r²SCAN+rVV10 run on monoclinic ordered GaTe₀.₅Se₀.₅ (C2/m) finished: volume = 28 Å³/atom
EV93 run on rhombohedral Cd₄HgSTe₄ (R3m), (112̄0)-oriented surface, film thickness 6.8 Å finished: electron affinity = 3.4 eV
DFT-LDA run on tetragonal ScZr₄In₅ (P4/mmm), (101)-oriented surface, film thickness 9.3 Å finished: work function = 4.0 eV
r²SCAN run on D024 TiNi₃, (0001)-oriented surface, film thickness 18.5 Å finished: mean distance to the nearest neighbour = 2.467 Å, distance between the film's outermost nuclei = 16.42 Å, shortest distance between two atoms = 2.419 Å
HSEsol run on Ag2Sn (C2/m), As substituting for Sn, 1 in 12 finished: density of states within about 0.4 eV of the Fermi level = 0.278 states/eV per atom
r²SCAN run on CaNi2Ga (P63/mmc), (10-10) surface, 3.5 Å film finished: mean distance to the nearest neighbour = 2.429 Å, distance between the film's outermost nuclei = 3.115 Å, shortest distance between two atoms = 2.391 Å
r²SCAN run on Nb₂Co₇, (001) slab, ~12 Å thick (remark: doubtful) finished: magnetic moment = 1.1 μB/atom
GAM run on NbRhSi (Pnma), Co substituting for Rh, 1 in 8 finished: density of states within about 0.4 eV of the Fermi level = 0.457 states/eV per atom
GGA-PBEsol run on monoclinic Cd₅HgS₃Se₃ (Cm), neutral selenium vacancy defect (VSe) (site 3 of 3), relative to the pure elements, supercell of 36 atoms finished: formation energy = 2.7 eV
HSE run on tetragonal Li₂EuGeS₄ (I4̄2m) finished: magnetic moment = 0.9 μB/atom
LDA+U run on rutile NiF2 (P42/mnm) finished: largest spin moment on one atom = 1.829 μB [measured: ordered moment 1.99 μB (rutile, powder, for Ni, neutron diffraction)]
r²SCAN run on tetragonal Y₂Ni₄ZnAs₃ (P4̄m2), neutral nickel vacancy defect (VNi) (site 2 of 3), 30-atom supercell finished: mean outward shift of the defect site's first shell of neighbours = -0.025 Å, largest shift of a host atom = 0.050 Å
HSE run on Pd5HgP (P4/mmm), neutral Pd vacancy (12-fold site), 28-atom cell, from the pure elements (remark: doubtful: it includes the strain energy of another functional's geometry) finished: formation energy = 1.2 eV
HSE run on trigonal HfZrN (P3m1) finished: density of states within about 0.4 eV of the Fermi level = 0.540 states/eV per atom
r²SCAN+rVV10 run on orthorhombic ordered Hf₀.₂₅Ti₀.₇₅Si (Pmc2₁), (010)-oriented surface, film thickness 10.1 Å finished: work function = 4.1 eV
r²SCAN+rVV10 run on Ta5VFeIr (Pmm2) finished: volume = 16 Å³/atom
GGA-PBEsol run on Hf3MoC2N2 (C2) finished: volume = 11 Å³/atom
HISS run on Zr2N2Te (P-3m1) finished: density of states within about 0.4 eV of the Fermi level = 0.063 states/eV per atom
GGA-PBEsol run on tetragonal BaAuIn₂Si (I4mm), neutral silicon vacancy defect (VSi), relative to the pure elements, supercell of 25 atoms (remark: doubtful) finished: formation energy = 1.3 eV
WC run on monoclinic AgCuAl (P2₁/m), (100)-oriented surface, film thickness 8.2 Å (remark: doubtful: it includes the strain energy of another functional's geometry) finished: surface energy = 1.4 J/m2
DFT-LDA run on tetragonal Sr₂Ca₂Bi₂S (I4/mmm) finished: hole mass (harmonic mean over directions) = 0.169 m_e
GGA-PBEsol run on TaNbMnB4 (Imm2), Sn substituting for Ta, 1 in 5 finished: density of states within about 0.4 eV of the Fermi level = 0.327 states/eV per atom, spin polarisation near the Fermi level = 0.62 %, net spin moment of the cell = 10.18 μB, largest spin moment on one atom = 2.065 μB
GGA-PBEsol run on monoclinic Mo₂Ru₃Si₃Ge₂ (P2/m), neutral molybdenum vacancy defect (VMo), 30-atom supercell (remark: doubtful: this method may have relaxed the cell to another structure than the given one) finished: density of states within about 0.4 eV of the Fermi level = 0.544 states/eV per atom
r²SCAN run on rhombohedral Ta₆Nb₆Pd₃Pt (R3) finished: formation energy = -0.2 eV/atom
GGA-PBEsol run on CsRbK2Pt2Te4 (C2) finished: bulk modulus = 24 GPa
HSE run on tetragonal Mg₂TiGa (P4/mmm), neutral gallium-on-magnesium antisite (GaMg), relative to the pure elements, supercell of 32 atoms (remark: doubtful: it includes the strain energy of another functional's geometry) finished: formation energy = -0.9 eV
r²SCAN run on Mg6SeSTe4 (Cm) finished: volume = 30 Å³/atom
DFT-LDA run on monoclinic CaMg₅Se₆ (C2/m), (010)-oriented surface, film thickness 17.6 Å (remark: doubtful: it includes the strain energy of another functional's geometry) finished: surface energy = 1.0 J/m2
HSE run on Ac₂SiBr₂, neutral silicon-on-bromine antisite (SiBr) in a sheet, 35-atom supercell (remark: doubtful) finished: ionization potential = 3.9 eV
HSE run on monoclinic Ga₄AlP₄Sb (Cm), (010)-oriented surface, film thickness 7.9 Å finished: electron affinity = 3.9 eV
GGA-PBEsol run on CeMn4Cu3O12 (Im-3), Fe substituting for Cu, 1 in 6 finished: lattice constant a = 7.219 Å, mean distance from the doped site to its 4 nearest neighbours = 1.890 Å, change in volume per atom = 0.371 %
PET-OMAD-S (machine-learned potential) run on monoclinic Ag₄Al₃GaS₈ (C2) finished: volume = 21 Å³/atom